DFT results

Calculations on CeCu2NpO2S2 in P4mm with r2SCAN yield a formation energy from the elements of -2.13 eV atom⁻¹. With r2SCAN, we obtain for NiCu3 in I4/mmm a formation energy from the elements of 0.03 eV atom⁻¹. With r2SCAN, we obtain for TaPd5Au2 in I4/mmm a formation energy from the elements of -0.34 eV atom⁻¹. Calculations on MnGe13Si17P in Pm with r2SCAN yield a formation energy from the elements of 0.02 eV atom⁻¹. Calculations on CoIr2Pd in R-3m with r2SCAN yield a formation energy from the elements of 0.06 eV atom⁻¹. Calculations on PaPuO6 in I4/m with r2SCAN yield a formation energy from the elements of -2.90 eV atom⁻¹. With r2SCAN, we obtain for LaPtAuAl5 in Imm2 a formation energy from the elements of -0.77 eV atom⁻¹. With r2SCAN, we obtain for YSbO4 in P-1 a formation energy from the elements of -2.63 eV atom⁻¹. With r2SCAN, we obtain for CuNbS3 in Cmcm a formation energy from the elements of -0.82 eV atom⁻¹. With r2SCAN, we obtain for Nb2Pt9Al in P4/mmm a formation energy from the elements of -0.68 eV atom⁻¹. With r2SCAN+U, we obtain for CaNiP2O7 in P21/c a formation energy from the elements of -2.58 eV atom⁻¹. With r2SCAN+rVV10, we obtain for Ba8Te4Se3S in R-3m a formation energy from the elements of -2.24 eV atom⁻¹. Calculations on Tl2Cu2TiS4 in P42/mcm with r2SCAN yield a formation energy from the elements of -0.83 eV atom⁻¹. Calculations on Mg2Al3 in R-3m with r2SCAN yield a formation energy from the elements of 0.06 eV atom⁻¹. Calculations on Hf6In2S in Fm-3m with r2SCAN yield a formation energy from the elements of -0.49 eV atom⁻¹. With r2SCAN, we obtain for Au2Zn in Immm a formation energy from the elements of -0.17 eV atom⁻¹. With r2SCAN+rVV10, we obtain for NaAg2ZnBr6 in C2/c a formation energy from the elements of -0.79 eV atom⁻¹. Calculations on TlNiO3 in Pnma with r2SCAN+U yield a formation energy from the elements of -0.88 eV atom⁻¹. With r2SCAN+rVV10, we obtain for Hg2SIBr in C2/m a formation energy from the elements of -0.34 eV atom⁻¹. With r2SCAN+rVV10, we obtain for C5H5CoN2S2 in P21/c a formation energy from the elements of 0.13 eV atom⁻¹. Calculations on Tb2O2S in P-3m1 with r2SCAN yield a formation energy from the elements of -3.54 eV atom⁻¹. When Tb2O2S (P-3m1) is measured, the formation enthalpy is -1763 kJ/mol (powder, average of compiled experimental values). Calculations on SrPb2S3 in Immm with r2SCAN+rVV10 yield a formation energy from the elements of -1.28 eV atom⁻¹. Calculations on Ti6IrZn in Pm-3 with r2SCAN yield a formation energy from the elements of -0.36 eV atom⁻¹. With r2SCAN, we obtain for HfMn3Pt12 in P4/mmm a formation energy from the elements of -0.68 eV atom⁻¹. Calculations on Mg8PdCu2 in C2/m with r2SCAN yield a formation energy from the elements of -0.15 eV atom⁻¹. With r2SCAN+U+rVV10, we obtain for CoMnO4 in C2/m a formation energy from the elements of -1.28 eV atom⁻¹. Calculations on La4As2PTe in P2/m with r2SCAN+rVV10 yield a formation energy from the elements of -1.86 eV atom⁻¹. Calculations on MnRh2Zn in P4/mmm with r2SCAN yield a formation energy from the elements of -0.45 eV atom⁻¹. Calculations on YCuSc4S8 in R3m with r2SCAN yield a formation energy from the elements of -1.98 eV atom⁻¹. Calculations on MgFe2Pd8 in C2/m with r2SCAN yield a formation energy from the elements of -0.27 eV atom⁻¹. With r2SCAN+rVV10, we obtain for C15H17NO5S2 in P21 a formation energy from the elements of -0.27 eV atom⁻¹. Calculations on Sr8Ag2Al in Cm with r2SCAN yield a formation energy from the elements of -0.06 eV atom⁻¹.